- trigonal NbSiC2 (P3m1), (11-20) slab, 4.8 Å film: r2SCAN meta-GGA ionization energy 4.74 eV
- rhombohedral Cd2Zn3Se2Te3 (R3m): DFT (PBE) (remark: doubtful: the gap is so narrow that the bands may be inverted) hole eff. mass (directional harmonic avg.) 0.166 m₀
- orthorhombic LiTi2O4 (Imm2), molybdenum dopant on a titanium site (site 2 of 2), 1 in 10: DFT (PBE) density of electronic states g(E) within roughly 0.4 eV on either side of the Fermi level 0.207 states/eV per atom, spin polarization around the Fermi energy 0.92 %, net magnetic moment of the simulation cell (spin only) 1.116 Bohr magnetons, largest local magnetic moment (spin contribution) 0.929 Bohr magnetons
- monoclinic HfZrSe2Te2 (P2/m): PBE+D3(BJ) lattice constant a 6.420 angstrom, b lattice parameter 3.755 angstrom, c-axis length 6.592 angstrom
- lutetium monosulfide, (001)-cut slab, about 11 Å thick: DFT (PBEsol) lattice constant a 3.753 angstrom, average nearest-neighbor distance 2.619 angstrom, z_max − z_min of the atomic positions 8.391 angstrom
- trigonal InGa3Se4 (P3m1), tellurium dopant on a selenium site (site 3 of 4), 1 in 16: HSE06@PBE calculated widest DOS gap near the Fermi level EF 1.172 eV, calculated gap between the highest occupied and lowest unoccupied levels 1.172 eV
- AuAg, (11-20)-cut slab, about 7 Å thick, with Zn for the outermost Ag: DFT (PBEsol) (remark: doubtful) density of electronic states g(E) within roughly 0.2 eV on either side of the Fermi level 0.308 states/eV per atom
- trigonal HfSTe (P3m1), two-dimensional crystal, 1 layer: DFT-LDA density of electronic states g(E) within roughly 0.2 eV on either side of the Fermi level 0.246 states/eV per atom
- monoclinic NaLiNb2O6 (C2/c): DFT (PBEsol) (remark: doubtful: the cell and its end members may not have kept one structure) mixing enthalpy with respect to C2/c LiNbO3 and C2/c NaNbO3 -10.49 meV/atom
- hexagonal Li7Mg (P-6m2), silver dopant on a magnesium site, 1 in 6: DFT (PBEsol) lattice constant a 6.056 angstrom, c-axis length 4.965 angstrom, mean distance between the dopant and its 12 nearest neighbours 2.916 angstrom, ΔV_atom/V_atom -1.976 %
- rhombohedral CdZnSSe (R3m), (11-20) slab, 12.0 Å film: HSE06@PBE ionization energy 6.25 eV
- monoclinic Sr2ZrSnO6 (C2/m): rSCAN calculated band gap 4.59 eV
- orthorhombic WMo (Cmmm), (100) slab, 7.9 Å film: rVV10 density of electronic states g(E) within roughly 0.2 eV on either side of the Fermi level 1.318 states/eV per atom
- CdZn3SeSTe2 (Cm): DFT (PBE) CBM effective mass 0.08 m₀
- orthorhombic W2MoSi6 (C222), (001) slab, 13.2 Å film: r2SCAN meta-GGA surface energy 2.10 J m-2
- trigonal InGaAs2 (P3m1), zinc dopant on a gallium site, under -1.5% of biaxial strain in the (0001) plane, 1 in 9: rev-vdW-DF2 (remark: doubtful: it includes the strain energy of another functional's geometry) ΔE_sub 0.44 eV
- Fe2PCl, silicon dopant on a phosphorus site in a sheet, 25% Si: WC (remark: doubtful: differences from other cells or methods may come from unequal k-meshes, smearings or other settings) net magnetic moment of the simulation cell (spin only) 16.94 Bohr magnetons, largest local magnetic moment (spin contribution) 2.042 Bohr magnetons
- cubic Mo7W (Im-3m), gold dopant on a tungsten site, 1 in 4: TPSS (remark: doubtful: it includes the strain energy of another functional's geometry) ΔE_sub 1.37 eV
- monoclinic Sn3Ge5S3Se5 (Pm): r2SCAN meta-GGA (remark: doubtful) CBM effective mass 0.23 m₀
- tetragonal BaAg2As2 (I4/mmm), neutral barium monovacancy, 25-atom cell: r²SCAN+SOC density of electronic states g(E) within roughly 0.4 eV on either side of the Fermi level 0.233 states/eV per atom
- alpha-quartz silicon dioxide, (0001) slab, 7.3 Å film: DFT-LDA electron affinity (EA) 4.79 eV [observed: SiO2 (amorphous): electron affinity 0.9 eV (298 K)]
- hexagonal HfWN2 (P-6m2), (11-20) slab, 8.8 Å film: PET-MAD-S 1.6 (machine-learned potential) surface energy 2.68 J m-2
- rhombohedral Hf2ZrS6 (R-3), two-dimensional crystal, 2 layers: PBE+D3(BJ) ionization energy 6.35 eV
- tetragonal Fe3CoPtNi (P4mm), aluminum dopant on an iron site (next to 4 Co, 4 Fe and 4 Pt), 16.7% Al: DFT (PBEsol) density of electronic states g(E) within roughly 0.4 eV on either side of the Fermi level 0.904 states/eV per atom, spin polarization around the Fermi energy -58.23 %, net magnetic moment of the simulation cell (spin only) 18.31 Bohr magnetons, largest local magnetic moment (spin contribution) 2.817 Bohr magnetons
- CrB-type nickel monoboride, cobalt dopant on a nickel site, 1 in 12: MACE-MPA-0 (machine-learned potential) ΔE_sub -0.20 eV
- trigonal MoSSe (P3m1): PBE+D3(BJ) lattice constant a 3.211 angstrom, c-axis length 24.81 angstrom [observed: MoSSe (P3m1): a = 3.25 Å (film, 1 layer, 13 K, STM height profile)]
- rhombohedral Zn5S3Se2 (R3m), (11-20) slab, 5.8 Å film: DFT-LDA ionization energy 6.11 eV
- In6Ga2Se5S3, two-dimensional crystal: DFT (PBE) average nearest-neighbor distance 2.543 angstrom, z_max − z_min of the atomic positions 5.405 angstrom, lattice constant a 3.937 angstrom, b lattice parameter 13.67 angstrom, mean interatomic distance between indium and its 4 nearest neighbouring atoms 2.652 angstrom, mean interatomic distance between gallium and its 4 nearest neighbouring atoms 2.529 angstrom
- Al4C2Si, (11-20) film, about 7 Å thick (on the ordered crystal's own axes), with Ge for the outermost Si: PBE+D3(BJ) ionization energy 4.17 eV
- PbBr2 (Cmce), sheet, 2 layers: DFT (PBE) calculated Eg^dir 2.785 eV [observed: bulk PbBr2 (Pnma): optical gap 3.97 eV (8 K, polarized reflectance)]
- orthorhombic In3Al2As2Sb3 (Imm2), (100) slab, 4.4 Å film: DFT (PBE) average nearest-neighbor distance 2.624 angstrom, distance between the top and bottom atomic planes of the slab 3.239 angstrom, closest atom–atom distance 2.419 angstrom
- trigonal MgCdS2 (P3m1), (11-20) slab, 6.2 Å film: PBE+D3(BJ) electron affinity (EA) 3.64 eV